First-principles data

compound  space group  functional  result  experimental value
K3B6O10Br  R3m  BLYP  lattice parameter a 10.264 angstrom; lattice constant c 9.193 angstrom  a = 10.115, c = 8.859 Å (single crystal)
TiCl4  P2_1/c  rVV10  lattice parameter a 9.520 angstrom; length of lattice vector b 6.379 angstrom; lattice constant c 9.532 angstrom; β angle 102.12 degrees  -
corundum-type Mg4Ta2O9  -  r2SCAN+D3  lattice parameter a 5.138 angstrom; lattice constant c 13.975 angstrom  a = 5.163, c = 14.035 Å (single crystal, single-crystal X-ray diffraction)
KBiSe2  R-3m  r2SCANh  lattice parameter a 4.270 angstrom; lattice constant c 23.071 angstrom  a = 4.264, c = 23.029 Å (298 K, synchrotron powder diffraction)
Y2Mo4O15  P21/c  r2SCANh  lattice parameter a 6.808 angstrom; length of lattice vector b 9.582 angstrom; lattice constant c 10.571 angstrom; β angle 105.28 degrees  a = 6.811, b = 9.583, c = 10.512 Å (monoclinic, single crystal, 293 K, single-crystal X-ray diffraction, on the paper's own axes)
Rb3Ta2AsS11  Cc  r2SCAN+D4  lattice parameter a 14.548 angstrom; length of lattice vector b 12.920 angstrom; lattice constant c 9.653 angstrom; β angle 99.17 degrees  -
LuCd4O(BO3)3  Cm  B3LYP  lattice parameter a 7.997 angstrom; length of lattice vector b 15.928 angstrom; lattice constant c 3.491 angstrom; β angle 100.21 degrees  -
HgSO4  Pmn21  DFT (PBE)  lattice parameter a 6.541 angstrom; length of lattice vector b 5.052 angstrom; lattice constant c 5.078 angstrom  a = 6.572, b = 4.778, c = 4.812 Å (diffraction, on the paper's own axes)
alpha-CsCl  Pm-3m  r2SCAN+D4  lattice parameter a 4.123 angstrom  a = 4.121 Å (CsCl type, 298 K, X-ray diffraction)
Cs2AgF4  Cmce  rev-vdW-DF2  lattice parameter a 14.395 angstrom; length of lattice vector b 6.416 angstrom; lattice constant c 6.415 angstrom  -
Heusler Pd2TiSn  Fm-3m  optB86b-vdW  lattice parameter a 6.418 angstrom  a = 6.335 Å (cubic MnCu2Al-type full Heusler, 300 K, powder XRD)
Li(H2SeO3)(HSeO3)  Pc  r2SCAN meta-GGA  lattice parameter a 5.457 angstrom; length of lattice vector b 7.931 angstrom; lattice constant c 7.125 angstrom; β angle 122.78 degrees  -